{"formula": "CuMnO₂", "sg": "No. 2", "case": "+1.5% isotropic strain within the (001) plane", "xc": "DFT (PBEsol)", "average volume per atom [Å3/atom]": 11, "experiment": "unstrained CuMnO2 (C2/m): volume 11.38 Å³/atom (diffraction)"}
{"formula": "GaAlNP", "sg": "No. 156", "case": "under an applied pressure of 3 GPa", "xc": "PBEsol0", "remark": "doubtful: the run may have ended in a false, metastable or unconverged electronic or spin state", "calculated lowest direct bandgap [eV]": 0.802}
{"formula": "TiCoNi₂Al₂", "sg": "No. 38", "case": "under an applied pressure of 4 GPa", "xc": "WC", "calculated bandgap energy [eV]": 0.0}
{"formula": "NbW₂TaSi₅", "sg": "No. 8", "xc": "PET-OMat-S (machine-learned potential)", "remark": "without LO-TO splitting", "highest phonon wavenumber at q = 0 (without LO–TO splitting) [cm⁻¹]": 443}
{"formula": "AlYIn2O6", "sg": "P3m1", "case": "at 9 GPa", "xc": "DFT (LDA)", "electron effective mass [m_0]": 0.28}
{"formula": "SiGe3", "sg": "P-4m2", "case": "+3.6% biaxial strain in the (001) plane, other dimensions held", "xc": "DFT (PBEsol)", "remark": "without LO-TO splitting", "highest phonon wavenumber at q = 0 (without LO–TO splitting) [cm⁻¹]": 363}
{"formula": "Al₄AsP₃", "sg": "No. 215", "case": "at the lattice parameters of Ga₄AsP₃", "xc": "DFT (PBE)", "remark": "without LO-TO splitting", "highest phonon wavenumber at q = 0 (without LO–TO splitting) [cm⁻¹]": 413}
{"formula": "KNaZn₂F₆", "sg": "No. 225", "xc": "LAK", "electron effective mass [m_0]": 0.47}
{"formula": "AlB4N5", "sg": "R3m", "xc": "WC", "electron effective mass [m_0]": 0.51}
{"formula": "ZrHf₄Nb₃N₈", "sg": "No. 160", "case": "under an applied pressure of 10 GPa", "xc": "DFT (r2SCAN)", "average volume per atom [Å3/atom]": 11}
{"formula": "SiGe", "sg": "No. 156", "case": "-1.5% [11̄00] uniaxial strain, lateral dimensions fixed", "xc": "PET-OMAD-S (machine-learned potential)", "E(ε) − E(0) [meV atom⁻¹]": 2.069, "uniaxial normal stress (compression negative) [GPa]": -2.137}
{"formula": "Sr₂LuNbO₆", "sg": "No. 38", "xc": "DFT (LDA)", "remark": "doubtful", "electron effective mass [m_0]": 2.13}
{"formula": "WMo₂", "sg": "No. 69", "case": "+2.4% [100]/[001] shear strain", "xc": "DFT (PBEsol)", "density of states within about 0.2 eV of the Fermi energy [states/eV per atom]": 0.572, "average Fermi velocity [10⁵ m/s]": 7.289, "E(ε) − E(0) [meV atom⁻¹]": 3.450, "shearing stress (τ) [GPa]": 2.957}
{"formula": "GeSSe", "sg": "No. 156", "xc": "PBE+D3(BJ)", "G_H [GPa]": 23.11, "E_VRH [GPa]": 57.82, "elastic constant C11 [GPa]": 132.0, "elastic constant C12 [GPa]": 41.45, "elastic constant C13 [GPa]": 14.32, "elastic constant C33 [GPa]": 32.56}
{"formula": "Zr₂HfS₆", "sg": "No. 164", "xc": "DFT (PBE)", "average volume per atom [Å3/atom]": 20}
{"formula": "FeSe", "sg": "No. 194", "case": "-0.75% uniaxial strain parallel to [11̄00]", "xc": "DFT (PBEsol)", "calculated bandgap energy [eV]": 0.0}
{"formula": "Hf₂Si₂CGe₃", "sg": "No. 38", "xc": "DFT (PBE)", "density of states within about 0.2 eV of the Fermi energy [states/eV per atom]": 0.490}
{"formula": "ScNbC₂", "sg": "No. 166", "case": "+1% isotropic strain within the (0001) plane", "xc": "DFT (PBEsol)", "density of states within about 0.2 eV of the Fermi energy [states/eV per atom]": 0.162, "average Fermi velocity [10⁵ m/s]": 5.203, "E(ε) − E(0) [meV atom⁻¹]": 3.464, "average in-plane stress (tensile positive) [GPa]": 4.903}
{"formula": "CdSnSiGeO7", "sg": "P1", "case": "-1% biaxial strain in the (001) plane", "xc": "SevenNet-0+D3(BJ) (machine-learned potential)", "average volume per atom [Å3/atom]": 13}
{"formula": "Li₂AgPb", "sg": "No. 216", "xc": "rev-vdW-DF2", "remark": "without LO-TO splitting", "highest phonon wavenumber at q = 0 (without LO–TO splitting) [cm⁻¹]": 296}
{"formula": "BaSrZrSnO₆", "sg": "No. 47", "xc": "DFT (PBEsol)", "remark": "doubtful", "hole effective mass (harmonic mean over directions) [m_0]": 1.129}
{"formula": "Pb2HfRuO6", "sg": "C2/m", "xc": "DFT (PBE)", "calculated bandgap energy [eV]": 0.0}
{"formula": "BaSrHf₂O₆", "sg": "No. 123", "case": "-1.6% isotropic strain within the (110) plane", "xc": "DFT (PBEsol)", "remark": "doubtful", "hole effective mass (harmonic mean over directions) [m_0]": 1.181}
{"formula": "LaBi2FeO6", "sg": "R3", "case": "at 15 GPa", "xc": "PBE0", "highest spin magnetic moment among all atomic sites [μ_B]": 4.166}
{"formula": "Ni₆InBi", "sg": "No. 25", "xc": "BLYP", "calculated bandgap energy [eV]": 0.0}
{"formula": "Cu", "sg": "Fm-3m", "xc": "WC", "remark": "doubtful: it includes the strain energy of another functional's geometry", "E − E(I4/mmm) [meV atom⁻¹]": -40.29}
{"formula": "As2Se5", "sg": "Fdd2", "xc": "DFT (PBEsol)", "electron effective mass [m_0]": 0.54}
{"formula": "PdNiGe₂", "sg": "No. 26", "case": "-4.5% isotropic strain within the (001) plane", "xc": "DFT (r2SCAN)", "density of states within about 0.2 eV of the Fermi energy [states/eV per atom]": 0.266, "E(ε) − E(0) [meV atom⁻¹]": 30.65, "average in-plane stress (tensile positive) [GPa]": -7.723}
{"formula": "GeTiO₄", "sg": "No. 4", "xc": "LAK", "calculated lowest direct bandgap [eV]": 4.672}
{"formula": "Cu₂InAlO₄", "sg": "No. 164", "xc": "hybrid DFT (HSE06)", "calculated lowest direct bandgap [eV]": 3.348}
{"formula": "GaAl₅P₃As₃", "sg": "No. 156", "case": "(0001) plane strained biaxially by +2%, remaining dimensions unchanged", "xc": "PBEsol+D3(BJ)", "calculated bandgap energy [eV]": 1.3}
{"formula": "SnSi₇C₈", "sg": "No. 156", "case": "+4.5% [112̄0]/[0001] shear strain", "xc": "DFT (LDA)", "calculated bandgap energy [eV]": 0.6}